AgAuSn in I4mm by PET-OMat-S (machine-learned potential) => V/N 20.6 Å^3/atom
TaC in F$\bar{4}$3m by GGA-PBE => V/N 14.1 Å^3/atom [measured: TaC (Fm-3m): volume = 11.04 Å³/atom (diffraction)]
Ru$_2$SnSeS$_2$ in Pc by PET-MAD-S 1.6 (machine-learned potential) => V/N 17.9 Å^3/atom
InSn3 in I4/mmm by GGA-PBE => V/N 27.9 Å^3/atom
SnGeO$_4$ in Cmmm by r²SCAN => V/N 10.7 Å^3/atom
Sr$_4$TeSe$_3$ in Pm$\bar{3}$m by GGA-PBE => V/N 33.3 Å^3/atom
MgCd$_2$In$_2$SiO$_8$ in Cm by GGA-PBE => V/N 13.1 Å^3/atom
Hf$_2$SnSiO$_8$ in I$\bar{4}$m2 by MACE-MPA-0+D3(BJ) (machine-learned potential) => V/N 12.1 Å^3/atom
KCoNiIn$_9$ in P$\bar{6}$m2 by GGA-PBE => V/N 24.7 Å^3/atom
Fe$_{12}$SnPbBi$_2$ in P$\bar{6}$m2 by PET-OMat-S (machine-learned potential) => V/N 15.1 Å^3/atom
Al$_2$PSb in Cm by SevenNet-l3i5 (machine-learned potential) => V/N 25.2 Å^3/atom
CsRbNa2Be2F8 in P3 by PET-MAD-S 1.6 (machine-learned potential) => V/N 16.9 Å^3/atom
Fe$_5$Ni in R$\bar{3}$m by MACE-MPA-0 (machine-learned potential) => V/N 13.7 Å^3/atom
ScGaO3 in Cm by r²SCAN => V/N 11.3 Å^3/atom
PbSnSb$_2$ in R3m by LDA => V/N 28.9 Å^3/atom
Cu$_3$Ni$_3$SeS$_5$ in P3m1 by r²SCAN => V/N 16.1 Å^3/atom